{"formula": "TiSi", "sg": "Cmmm, No. 65", "xc": "DFT-PBEsol", "a [angstrom]": 3.615, "lattice parameter b [angstrom]": 4.126, "c-axis lattice parameter [angstrom]": 3.785, "crystallographic density Dx [g cm⁻³]": 4.468, "average nearest-neighbour interatomic distance [angstrom]": 2.617, "experiment": "TiSi (orthorhombic, Pnma): density 4.34 g/cm³ (printed as specific gravity)"}
{"formula": "GeSb2Se4", "sg": "I-4m2, No. 119", "case": "under an applied pressure of 1.5 GPa", "xc": "DFT-PBEsol", "a [angstrom]": 5.606, "c-axis lattice parameter [angstrom]": 11.03, "crystallographic density Dx [g cm⁻³]": 6.054, "average nearest-neighbour interatomic distance [angstrom]": 2.765, "smallest first-neighbour distance of germanium [angstrom]": 2.713, "longest Ge–neighbour distance in the first coordination sphere [angstrom]": 2.804}
{"formula": "YRh3C", "sg": "Pm-3m, No. 221", "xc": "DFT-PBEsol", "a [angstrom]": 4.122, "crystallographic density Dx [g cm⁻³]": 9.712, "average nearest-neighbour interatomic distance [angstrom]": 2.232, "experiment": "a = 4.126 Å (powder)"}
{"formula": "ordered Ba0.5Sr0.5ZrO3", "sg": "Pmm2, No. 25", "case": "biaxial ε∥ = -0.75%, (001) plane", "xc": "DFT-r2SCAN", "a [angstrom]": 4.144, "lattice parameter b [angstrom]": 8.287, "c-axis lattice parameter [angstrom]": 4.201, "crystallographic density Dx [g cm⁻³]": 5.794, "average nearest-neighbour interatomic distance [angstrom]": 2.222, "smallest first-neighbour distance of oxygen [angstrom]": 2.049}
{"formula": "NbW3S2Se6", "sg": "P3m1, No. 156", "case": "biaxial ε∥ = +1.2%, (0001) plane", "xc": "r²SCAN+D3(BJ)", "a [angstrom]": 3.343, "c-axis lattice parameter [angstrom]": 25.49, "crystallographic density Dx [g cm⁻³]": 7.957, "average nearest-neighbour interatomic distance [angstrom]": 2.515, "smallest first-neighbour distance of selenium [angstrom]": 2.538, "longest Se–neighbour distance in the first coordination sphere [angstrom]": 2.574}
{"formula": "ordered Sn0.25Ge0.25Si0.5O2", "sg": "Immm, No. 71", "xc": "DFT-r2SCAN", "a [angstrom]": 5.736, "lattice parameter b [angstrom]": 6.135, "c-axis lattice parameter [angstrom]": 6.298, "crystallographic density Dx [g cm⁻³]": 5.627, "average nearest-neighbour interatomic distance [angstrom]": 1.821, "smallest first-neighbour distance of germanium [angstrom]": 1.863}
{"formula": "KLiNb2O6", "sg": "R3m", "xc": "DFT-r2SCAN", "a [angstrom]": 5.759, "crystallographic density Dx [g cm⁻³]": 3.500, "average nearest-neighbour interatomic distance [angstrom]": 1.926}
{"formula": "Ca2Cd2SbAsI2", "sg": "Fmm2, No. 42", "xc": "DFT-PBE", "a [angstrom]": 9.610, "lattice parameter b [angstrom]": 10.35, "c-axis lattice parameter [angstrom]": 13.59, "crystallographic density Dx [g cm⁻³]": 3.712, "average nearest-neighbour interatomic distance [angstrom]": 2.800, "smallest first-neighbour distance of arsenic [angstrom]": 2.570}